Simulation summary

r2SCAN+rVV10 predicts that chalcopyrite ZnSiSb2 has an energy of formation of 0.00 eV per atom. r2SCAN meta-GGA gives the (100) face of rock-salt NbC a work function of 3.65 eV. In the lab, NbC (Fm-3m) shows a work function of 4.02 eV (298 K). HSE06 hybrid DFT predicts that orthorhombic LuOF [Pca21] has a volume of 13.1 Å³ per atom. r2SCAN+rVV10 gives SnP2S6 [R3] a density of 3.04 g/cm³, an energy above competing phases of -48 meV/atom and a cohesive energy of 3.60 eV/atom. DFT (PBE) gives TiMnFe [Cmcm] a density of 7.04 g/cm³, an energy above competing phases of 19 meV/atom, a cohesive energy of 4.97 eV/atom and a states at Fermi level of 1.31 per eV per atom. r2SCAN meta-GGA gives cubic WLiS2 [F-43m] a theoretical band gap of 1.49 eV. r2SCAN meta-GGA gives orthorhombic PtPb2O6 [Pmn21] a density of 9.41 g/cm³, an energy above competing phases of 82 meV/atom and a cohesive energy of 3.92 eV/atom. r2SCAN+rVV10 predicts that rhombohedral Ac2K3Te4I [R-3m] has a net moment of 0.00 μB per atom. r2SCAN meta-GGA gives PbF4 [P4/mbm] (no spin) an energy of formation of -1.99 eV per atom. Experiment gives PbF4 (I4/mmm) a formation enthalpy of -222.3 kcal/mol (single crystal, 298 K). r2SCAN+rVV10 gives monoclinic URb2Br6 [C2/m] a theoretical least direct gap of 1.09 eV. r2SCAN+U+rVV10 gives monoclinic Mn2GdNa3O6 [C2/m] a net moment of 0.00 μB per atom. r2SCAN meta-GGA predicts that monoclinic IrRuNaO6 [P21/m] has a largest atomic moment of 1.06 μB, a magnetisation of 0.00 T, a size of the spin polarisation at Fermi level of 0.0 % and a lead of parallel spins over the best other order of -49 meV per magnetic atom. r2SCAN meta-GGA predicts that Lu2IrIn [Fm-3m] has a volume of 21.2 Å³ per atom. r2SCAN+rVV10 gives triclinic Al3Bi2Na2F17 [P-1] (no spin) an energy of formation of -3.31 eV per atom. DFT (PBE) gives cubic InF3 [Im-3] (no spin) a volume of 17.0 Å³ per atom. Measurements on InF3 (R-3c) find a volume of 15.19 Å³/atom (diffraction). r2SCAN meta-GGA gives orthorhombic SnInOsY6 [Immm] an energy of formation of -0.49 eV per atom.